We ran r2SCAN0 on Pb3Bi(PO4)3 (Cc) (geometry optimized with r2SCAN) and found that its calculated bandgap energy is 6.12 eV.
When rock-salt PbTe (Fm-3m) is calculated with SCAN, the longitudinal sound velocity is 3.08 km s⁻¹, the transverse speed of sound is 1.80 km s⁻¹ and the characteristic Debye temperature Θ is 176 K. When it is measured, the longitudinal speed of sound is 2910 m/s (rock-salt, ultrasonic), the transverse speed of sound is 1610 m/s (300 K, ultrasonic pulse-echo) and the Debye temperature is 125 K (cubic, single crystal).
We ran HSEsol on barium manganese fluoride (Cmc2_1) and found that its volume per atom is 15.5 Å³/atom. Measurements on it find a volume of 16.13 Å³/atom (296 K, diffraction).
We ran DFT (PBE) on rock-salt barium sulfide and found that its elastic stiffness constant C33 is 89.9 GPa, its elastic stiffness constant C44 is 18.7 GPa and its elastic stiffness constant C66 is 18.7 GPa.
We ran revPBE+D3 on rhombohedral perovskite cesium germanium trichloride and found that its unit-cell edge length a is 7.675 Å and its unit-cell parameter c is 9.513 Å.
When ZrSi2 (Cmcm) is calculated with r2SCAN+rVV10, the G_iso is 103 GPa, the Young's modulus (isotropic average) is 245 GPa, the aggregate Poisson's ratio is 0.193, the elastic stiffness constant C11 is 253 GPa, the elastic stiffness constant C12 is 79.3 GPa and the elastic stiffness constant C13 is 89.7 GPa. Experiment gives ZrSi2 (Cmcm) a Young's modulus of 234.8 GPa (orthorhombic) and a Poisson's ratio of 0.22.
When C15 LuRh2 is calculated with vdW-DF2, the unit-cell edge length a is 7.660 Å. Experimentally, it has a = 7.422 Å (diffraction).
We ran r2SCAN+D3 on CsGdZnTe3 (Cmcm) (remark: in its own antiferromagnetic order) and found that its net spin moment is 0.00 μ_B/atom.
When KIn(TeO3)2 (Pnma) is calculated with r2SCAN+D3, the formation energy is -1.53 eV per atom.
When rhombohedral vanadium(III) oxide is calculated with hybrid DFT (HSE06), the μ_spin(V) is 1.48 μB. In experiments on it, the ordered moment is 1.2 μB (for V).
We ran PBE0 on α-lithium orthoborate and found that its calculated bandgap energy is 7.98 eV.
When K2CuGa3Se6 (C2/c) is calculated with B3LYP, the calculated minimum vertical gap between the valence and conduction bands is 2.36 eV.